Computed values

[PBEsol, with the gap widened to HSE06's] HgBeTe₂ (#122), carriers: holes: electronic permittivity with the gap widened to HSE06's = 9.0, static permittivity with the gap widened to HSE06's = 13.7
[r2SCAN meta-GGA] disodium tetrafluoroberyllate (#40): energy above competing phases = 8 meV/atom
[G0W0 from r2SCAN] Cu₅Te₄ (#164), start: r²SCAN: lifetime of electrons at 2 eV by G0W0 = 8.3 fs, inelastic mean free path of electrons at 2 eV by G0W0 = 3.7 nm, lifetime of holes at 2 eV by G0W0 = 4.8 fs, inelastic mean free path of holes at 2 eV by G0W0 = 0.8 nm, inelastic mean free path of electrons at 5 eV by G0W0 = 1.9 nm
[Boltzmann equation in PET-MAD, on a structure that the potential relaxed and DFT didn't] Li2CuO2 (Immm), temperature: 300: share of the lattice thermal conductivity that is tunnelling between modes at 300 K by the Boltzmann equation in a learned potential = 2.37 %, share of the heat-carrying phonons' scattering that is by four-phonon collisions at 300 K by the Boltzmann equation in a learned potential = 6.8 %, free path beyond which half of the heat is carried at 300 K by the Boltzmann equation in a learned potential = 23.5 nm, lattice thermal conductivity along a at 300 K by the Boltzmann equation in a learned potential = 11.64 W/(m K), lattice thermal conductivity along b at 300 K by the Boltzmann equation in a learned potential = 19.85 W/(m K), lattice thermal conductivity along c at 300 K by the Boltzmann equation in a learned potential = 13.04 W/(m K)
[r2SCAN meta-GGA] AlGe2P (R3m): magnetic moment = 0.00 μB/atom
[r2SCAN meta-GGA] InGaAl₂S₄ (#97): computed band gap = 0.16 eV
[r2SCAN+rVV10] gamma-NaAsSe2 (Pc): volume = 25.5 Å³/atom [experimental value: volume 25.47 Å³/atom (100 K, diffraction)]
[r2SCAN+rVV10] GaAlGeSiAs₂ (#186): volume = 22.1 Å³/atom
[optB86b-vdW] cadmium perrhenate (#164): magnetic moment = 0.00 μB/atom
[r2SCAN+rVV10] mercury(II) selenide (#62): bulk modulus = 24 GPa [experimental value: HgSe (F-43m): bulk modulus 53.8 GPa]
[r2SCAN meta-GGA] AlHO (#65): computed band gap = 3.64 eV
[r2SCAN's bands fitted to HSE06's (with spin-orbit coupling)] LiZr₂RhIrCuSn₂ (#160), temperature: 600, bands: hse06, carriers: holes, doping: 19: band gap of the bands used, in HSE06 with spin-orbit coupling = 0.95 eV
[r2SCAN meta-GGA] Ho₂BeAl₂B₇ (#38): phonon-limited resistivity at 300 K along the best direction in r2SCAN = 5.55 μΩ cm, ratio of the highest to the lowest resistivity by direction in r2SCAN = 5.61, phonon-limited resistivity at 77 K by Ziman's formula in r2SCAN = 0.72 μΩ cm, rise of the phonon-limited resistivity with temperature at 300 K = 0.534 % per K, Drude lifetime of the electrons at 300 K in r2SCAN = 20.7 fs, plasma energy in r2SCAN = 4.53 eV
[HSEsol] K₃As₄OBr₂Cl₄F₇ (#1): computed band gap = 4.96 eV
[HSE06 hybrid DFT] CaSnSe₂ (#141): computed least direct gap = 1.00 eV, density = 4.87 g/cm³
[r2SCAN meta-GGA] strontium metaborate (#14): volume = 12.3 Å³/atom [experimental value: SrB2O4 (Pbcn): volume 12.26 Å³/atom (293 K, diffraction)]